Simulation summary

* tetragonal SiS2 (I-42d): r2SCAN calculated density 2.28 g cm⁻³, formation energy ΔE_cp relative to the most competing phases 20 meV per atom, energy of cohesion 4.26 eV atom⁻¹; vs measured: SiS2 (Ibam): cohesive energy 4.21 eV per atom (heats of formation); SiS2 (orthorhombic, Ibam): density 2.04 g/cm³
* cubic perovskite RbMnF₃, transition: Néel: r2SCAN+U fit to orders, mean field T_N^MF (total-energy mapping) 106 K
* MgIn2Se4 (I-4): r2SCAN+rVV10 formation energy per atom -0.91 eV atom⁻¹
* AgIO₃ (R3c): r2SCAN+rVV10 volume 15.1 Å3/atom; vs measured: AgIO3 (Pca21): volume 15.94 Å³/atom (diffraction)